According to RPBE+D3, GaAlP2 (P-4m2) (-2.4% biaxial strain parallel to (100)) has a harmonic mean of the directional hole effective masses of 0.294 m_0, a ΔE vs. the undeformed cell of 13.44 meV per atom and a mean in-plane normal stress in the tension-positive convention of -4.339 GPa. According to PBE, YNi4Ge2 (P4_2/mnm) has a total magnetic moment per atom of 0.0 Bohr magnetons per atom. According to HSE06@PBE, BaSeS (Cc) has a calculated Eg^dir of 1.978 eV. According to PBE, Zn5Se2Te3 (I-4m2) (-3% uniaxial deformation along [001]) has a ΔE vs. the undeformed cell of 3.194 meV per atom and a uniaxial stress (tension positive) of -1.190 GPa. At the PBE level, InGaScAlO6 (R3) (-1.5% uniaxial deformation along [0001]) shows a lattice parameter a of 5.239 Å, a c of 13.71 Å, a density of 5.387 g/cc, a mean nearest-neighbor separation of 1.980 Å, a minimum distance from In to its nearest neighbors of 2.101 Å and a longest In–X distance (X = first-shell neighbor) of 2.317 Å. According to PBEsol, Cd3SSe2 (Imm2) has a density of 5.396 g/cc, a mean nearest-neighbor separation of 2.564 Å, a lattice parameter a of 4.246 Å, a cell parameter along the b axis of 12.74 Å, a c of 5.999 Å and an average Cd-site bond length (4 nearest neighbors) of 2.600 Å. At the SevenNet-0 (machine-learned potential) level, Mg4Ta2Se9 (P-3c1) shows a formation energy from the elements of -0.9 eV/atom. According to PBEsol, YGaAl2N4 (P-42m) has an εs of 11. At the EAM (force field) level, PdAg3 (Pnnm) shows a cell volume per atom of 16 Å³ per atom. According to r2SCAN, CoFeNi2 (P4mm) (+2% uniaxial deformation along [001]) has a total magnetic moment per atom of 1.5 Bohr magnetons per atom. At the PBEsol level, MnFeB2 (Pmc2_1) shows a cell volume per atom of 8 Å³ per atom. According to PBEsol, MnFe2Sn (P4/mmm) has a total magnetic moment per atom of 0.3 Bohr magnetons per atom. Measurements on MnFe2Sn (P63/mmc) find a saturation moment per atom of 1.468 μB (polycrystal, 10 K). At the PBEsol level, a two-dimensional crystal of TiS2 shows a mean nearest-neighbor separation of 2.405 Å, a thickness between the outermost atoms of 2.854 Å, a lattice parameter a of 3.353 Å and an average Ti-site bond length (6 nearest neighbors) of 2.405 Å. At the SevenNet-l3i5 (machine-learned potential) level, rocksalt ScN (Fm-3m) (-1% biaxial strain parallel to (001)) shows a minimum optical phonon frequency ω_min at the Γ point (imaginary modes negative) of 288.8 1/cm. At the PBE level, SiC (Amm2) (+1% biaxial strain parallel to (001)) shows a cell volume per atom of 11 Å³ per atom. In the lab, unstrained SiC (24-layer polytype, R3m) shows a volume of 10.37 Å³/atom (diffraction). At the revTPSS level, SnGeSb4S8 (Cm) (remark: doubtful: it includes the strain energy of another functional's geometry) shows a formation energy from the elements of -0.2 eV/atom. At the PBE level, CaSi6N8 (Imm2) (remark: doubtful: it includes the strain energy of another functional's geometry) shows a formation energy from the elements of -1.0 eV/atom. According to PBE, Ge3Si (R3m) (-1% biaxial strain parallel to (10-10)) has a c of 19.52 Å, a density of 4.508 g/cc, a mean nearest-neighbor separation of 2.431 Å, a minimum distance from Ge to its nearest neighbors of 2.413 Å, a longest Ge–X distance (X = first-shell neighbor) of 2.478 Å and a strain perpendicular to the (10-10) plane of 0.458 %. At the MACE-MPA-0 (machine-learned potential) level, Zr2RhAuSn2 (R3m) (remark: without LO-TO splitting) shows a highest optical phonon frequency at Γ of 189 1/cm. At the PET-OMAD-S (machine-learned potential) level, PdAu2In3 (Cmmm) (-1% biaxial strain parallel to (100)) (remark: doubtful: it relaxed to a cell whose proportions differ from the given one's by over 8%) shows a ΔE vs. the undeformed cell of 1.407 meV per atom and a mean in-plane normal stress in the tension-positive convention of -1.100 GPa. According to PBE, InAlP2 (P-4m2) (+0.8% biaxial strain in the (001) plane) (remark: without LO-TO splitting) has a highest optical phonon frequency at Γ of 396 1/cm. At the PBEsol level, Sr2ZrHfO6 (P4/mmm) (under 8 GPa pressure) shows a calculated band-gap energy of 3.5 eV. According to SevenNet-0 (machine-learned potential), cubic perovskite LaAlO3 has a cell volume per atom of 11 Å³ per atom. Experiment gives it a volume of 11.08 Å³/atom (diffraction). According to PBE+D3+U, TmAu (Pm-3m) has a cell volume per atom of 23 Å³ per atom. As measured, it has a volume of 21.80 Å³/atom (diffraction). According to PBE+U, Mg4V6WO16 (I-43m) has a max. atomic spin moment ms of 1.920 Bohr magnetons. At the r2SCAN level, MoSeTe (P-6m2) (remark: doubtful: it includes the strain energy of another functional's geometry) shows a formation energy from the elements of -0.5 eV/atom. At the MACE-MPA-0 (machine-learned potential) level, ZnCdNb2O7 (Imma) shows a cell volume per atom of 13 Å³ per atom. According to TPSS, LaYAl2O6 (R32) (+0.5% uniaxial strain along [0001]) has a calculated band-gap energy of 4.7 eV. At the PBE level, PtPd3SiGe3 (Pm) (+2% biaxial strain in the (001) plane) shows a longest Ge–X distance (X = first-shell neighbor) of 3.068 Å and a strain perpendicular to the (001) plane of -2.126 %. According to PBE, LaBiAl2O6 (R32) (remark: doubtful: it includes the strain energy of another functional's geometry) has a formation energy from the elements of -2.6 eV/atom. According to PBEsol, Ti2TaNbO8 (Pm) (+2.4% biaxial (100) strain at constant perpendicular cell length) has a mean nearest-neighbor separation of 1.985 Å, a minimum distance from O to its nearest neighbors of 1.945 Å and a longest O–X distance (X = first-shell neighbor) of 2.168 Å. According to PBE, WTi2V2C5 (R3m) (+1.6% biaxial strain in the (0001) plane) has a strain perpendicular to the (0001) plane of -0.981 %.